First-principles data

* GaNi3N [Pm-3m]: MACE-MPA-0 (machine-learned potential) V/N 10.9 Å^3/atom
* rock-salt CrN [Fm-3m]: r2SCAN+rVV10 (remark: not the ground state) V/N 9.1 Å^3/atom [measured: volume 8.92 Å³/atom (diffraction)]
* Hf2WC3 [I4/mmm]: WC D(E) averaged from about 0.2 eV below to about 0.2 eV above EF 0.348 states/eV per atom
* B2 LaTe: r²SCAN bulk elastic modulus 61 GPa [measured: LaTe (Fm-3m): bulk modulus 60.6 GPa]
* NaN3 [C2/m]: rev-vdW-DF2 V/N 14.1 Å^3/atom
* cubic BaFeO3 [Pm-3m], spins ferromagnetic: BLYP D(E) averaged from about 0.4 eV below to about 0.4 eV above EF 0.289 states/eV per atom, degree of spin polarisation around EF -20.00 %, maximum atom-resolved spin moment 3.071 Bohr magnetons
* MnTe [Cmcm], -1.2% uniaxial strain along [010]: rev-vdW-DF2 computed bandgap 0.00 eV [measured: unstrained MnTe (NiAs type, P63/mmc): optical gap 1.3 eV (bulk, p-d transition)]
* CrCdF4 [I4/mcm], under +3% shear between [110] and [001]: PBE average nearest-neighbor distance 2.045 Å, distance from chromium to the closest atom in its first coordination shell 1.970 Å, largest Cr–ligand distance in the first coordination shell 1.998 Å
* ordered As0.5P1.5Ga0.5Al0.5 [Imm2]: PET-MAD-S 1.6 (machine-learned potential) V/N 21.9 Å^3/atom
* HfTe5 [Cmcm], biaxial ε∥ = -2%, (010) plane: PBE+D3(BJ) V/N 30.7 Å^3/atom [measured: unstrained HfTe5 (Cmcm): volume 32.95 Å³/atom (diffraction)]
* ZnCu7 [P2/m], biaxial ε∥ = +0.8%, (001) plane: SevenNet-0 (machine-learned potential) V/N 12.2 Å^3/atom
* Li4InVO6 [Cm]: PET-OMat-S (machine-learned potential) frequency of the lowest Γ-point optical mode (negative values denote imaginary frequencies) 113.2 cm^-1
* ordered Mg0.5Zn0.5Cl2 [P-4m2], uniaxially strained by -1% along [110]: LDA effective mass of electrons 0.41 m_e
* NiPdGeSi [P4mm], biaxial ε∥ = +0.8%, (100) plane: PET-OMat-S (machine-learned potential) V/N 13.9 Å^3/atom
* ordered AuCl0.5Br0.5 [P4/mmm]: PBE average Fermi velocity 2.384 10⁵ m/s, c11 70.85 GPa, c12 56.08 GPa, c13 53.38 GPa, c33 73.62 GPa, c44 -28.36 GPa
* Rb [Im-3m]: revPBE D(E) averaged from about 0.2 eV below to about 0.2 eV above EF 0.739 states/eV per atom, average Fermi velocity 8.471 10⁵ m/s, Drude plasma energy ħω_p averaged over directions 4.376 eV, orientation-averaged ρλ product 22.81 10⁻¹⁶ Ω m² [measured: plasma energy 3.65 eV (from optical plasma edge, core polarisation neglected)]
* Ru3PtGe2Si2 [Amm2]: MACE-MPA-0 (machine-learned potential) V/N 14.3 Å^3/atom
* TiSi2C2Sn [P3m1], at a pressure of 2 GPa: PBEsol net magnetization 0.05 Bohr magnetons per atom
* Ti3Pt3GeSi2 [P-6], +1.12% shear strain between [1-100] and [0001]: PBE average nearest-neighbor distance 2.517 Å, distance from germanium to the closest atom in its first coordination shell 2.506 Å, largest Ge–ligand distance in the first coordination shell 2.753 Å
* PtZrSe4 [P-3m1], biaxial ε∥ = +1.6%, (0001) plane: GFN1-xTB (tight binding) (remark: doubtful: it relaxed to a cell whose proportions differ from the given one's by over 8%) V/N 21.4 Å^3/atom
* GaGe [P6_3/mmc], keeping the SnGe lattice: AM05 (remark: doubtful: it relaxed to a cell whose proportions differ from the given one's by over 8%) D(E) averaged from about 0.2 eV below to about 0.2 eV above EF 0.625 states/eV per atom, average Fermi velocity 8.196 10⁵ m/s
* PbZrBa2O6 [Fm-3m], +2% (111) biaxial strain, out-of-plane dimension fixed: HSE06@PBE computed bandgap 3.57 eV
* AlScY2O6 [P4/mmm]: PBE cell length a 3.897 Å, length of lattice vector c 7.663 Å, density 4.932 g cm⁻³, average nearest-neighbor distance 2.048 Å
* FeCo [Cmmm], biaxial ε∥ = -2%, (001) plane: PBEsol cell length a 2.733 Å, unit-cell edge length b 3.921 Å, length of lattice vector c 4.012 Å, density 8.865 g cm⁻³, average nearest-neighbor distance 2.390 Å, distance from cobalt to the closest atom in its first coordination shell 2.390 Å [measured: unstrained FeCo (wairauite, Pm-3m): density 8.2 g/cm³]
* HgRu2Si [P4/mmm], [110] axis strained by +2.4%, remaining dimensions unchanged: PBEsol computed bandgap 0.00 eV
* ordered Ta0.5Nb0.5N [P-6m2]: PBEsol V/N 10.4 Å^3/atom
* ordered Sc0.8In0.2N [Immm]: LDA V/N 11.2 Å^3/atom
* Cu2NbZr [Amm2]: PBE V/N 16.4 Å^3/atom
* neighborite (MgNaF3), [100] axis strained by +4.5%, remaining dimensions unchanged: PBE+D3 effective mass of electrons 0.53 m_e
* CoNiPCl [P3m1]: PET-OMat-S (machine-learned potential) (remark: without LO-TO splitting) highest-frequency Γ mode without LO–TO splitting 423 cm^-1
* K3Cl2Br [P-6m2]: MACE-MPA-0 (machine-learned potential) V/N 34.6 Å^3/atom
* HfSSe [P2_1/m], uniaxially strained by -0.8% along [001]: r2SCAN+rVV10 (remark: without LO-TO splitting) highest-frequency Γ mode without LO–TO splitting 316 cm^-1